GGA-PBEsol gives tetragonal yttrium nickel borocarbide (YNi2B2C) (#139) ((110) biaxial strain, ε = +1.5%) an a-axis length of 3.516 Å, a unit cell dimension c of 10.46 Å, a density ρ of 6.160 g cm⁻³, an average nearest-neighbour interatomic distance of 1.854 Å, a minimum distance from Ni to its nearest neighbors of 2.081 Å and a longest Ni bond length in the first coordination shell of 2.081 Å. Experiment gives unstrained YNi2B2C (I4/mmm) a = 3.533 Å (298 K).

GGA-PBE gives tetragonal ordered SrHf0.5Ti0.5O3 (#123) (33% unlike-species pairs, P4/mmm ordering) (remark: doubtful: it includes the strain energy of another functional's geometry) a relative energy E_rel (reference: Fm-3m ordering) of 14.03 meV/atom.

SCAN gives hexagonal Cd3PAs (#187) a calculated VBM–CBM gap of 0.00 eV.

r²SCAN gives tetragonal Mg2YCAs (#99) (keeping the Mg2YCP lattice) an average nearest-neighbour interatomic distance of 2.295 Å and an average distance from the As site to its 8 nearest neighbors of 2.919 Å.

non-SCC DFTB (tight binding) gives lonsdaleite (carbon) ((0001) biaxial strain, ε = -0.8%) a mh* (harmonic average over directions) of 0.586 mₑ, an elastic strain energy of 3.265 meV/atom and an average in-plane stress (σxx + σyy)/2 (tensile > 0) of -11.72 GPa. In experiments on unstrained C (diamond, Fd-3m), the hole mass is 1.1 m_e (300 K).

MACE-MPA-0 (machine-learned potential) gives cubic CuNi4GaSe8 (#216) an E_f of -0.31 eV/atom.

GGA-PBEsol predicts that monoclinic BiFeTa2O8 (#8) (+2% uniaxial deformation along [010]) has a longest O bond length in the first coordination shell of 2.442 Å and an avg. transverse strain εT of -0.570 %.

MS2 gives hexagonal TaMo3As4 (#187) (+1% uniaxial deformation along [0001]) a calculated VBM–CBM gap of 0.00 eV.

r²SCAN gives monoclinic BaBiO3 (C2/m) (+1% biaxial strain in the (001) plane) a volume per atom of 16.8 Å3/atom. Experiment gives unstrained BaBiO3 (C2/m) a volume of 16.35 Å³/atom (diffraction).

r2SCAN+D3(BJ) predicts that monoclinic MoReS4 (#6) (-1% uniaxial deformation along [100]) has a density of electronic states g(E) within roughly 0.2 eV on either side of the Fermi level of 0.499 states/eV per atom, an elastic strain energy of 0.843 meV/atom and an axial stress under uniaxial loading (tensile positive) of -1.465 GPa.

GGA-PBEsol predicts that tetragonal ordered Ga0.875Al0.125P (#115) ((001) biaxial strain, ε = +1.2%) has a mh* (harmonic average over directions) of 0.219 mₑ, an elastic strain energy of 2.455 meV/atom and an average in-plane stress (σxx + σyy)/2 (tensile > 0) of 1.604 GPa.

PET-MAD-S 1.6 (machine-learned potential) gives orthorhombic HfGe3O8 (#65) ((001) biaxial strain, ε = -1.2%) an elastic strain energy of 3.618 meV/atom and an average in-plane stress (σxx + σyy)/2 (tensile > 0) of -4.871 GPa.

HSE gives cubic gallium nitride a calculated VBM–CBM gap of 2.76 eV. As measured, it has a band gap of 3.3 eV (zincblende, 0 K).

PET-OMat-S (machine-learned potential) predicts that trigonal NaCsNbSe2 (#156) has an E_f of -0.59 eV/atom.

PET-OMAD-S (machine-learned potential) predicts that trigonal ordered Cd0.5Hg0.5S (#156) ((10-10) biaxial strain, ε = -1.2%) (remark: without LO-TO splitting) has a highest phonon wavenumber at q = 0 (without LO–TO splitting) of 295 cm^-1.

rev-vdW-DF2 predicts that trigonal ordered W0.5Mo0.5SeTe (#156) ((0001) biaxial strain, ε = +2%) (remark: doubtful) has an elastic strain energy of 9.838 meV/atom.

GFN1-xTB (tight binding) gives HfSi5N8 (Pm) (remark: doubtful) an effective mass of electrons of 6.02 mₑ.

SevenNet-l3i5 (machine-learned potential) predicts that Mg3Cd3Mn2O8 (Pmm2) (remark: not the ground state) has a lowest zone-center optical phonon frequency (negative if imaginary) of 72.02 cm^-1.

HSE gives orthorhombic ordered PbZr0.5Ti0.5O3 (#25) a calculated minimum direct energy gap of 3.595 eV.

GGA-PBEsol predicts that rhombohedral Bi3As5 (#160) (at 1 GPa) (remark: doubtful) has a density of electronic states g(E) within roughly 0.2 eV on either side of the Fermi level of 0.083 states/eV per atom.

r2SCAN+D3(BJ)-ATM predicts that CdSc2SnO6 (P-6m2) has an E_f of -2.47 eV/atom.

WC predicts that tetragonal CrAu4 (#87) (ferromagnetic order) has a magnetic moment per atom of 0.75 μ_B/atom.

r²SCAN gives monoclinic Ti3VO8 (#8) ((001) biaxial strain, ε = +1%) a magnetic moment per atom of 0.08 μ_B/atom.

PBE+U predicts that EuBi2Ta2O9 (Aea2) has a largest local spin magnetic moment μ_spin of 6.710 Bohr magnetons.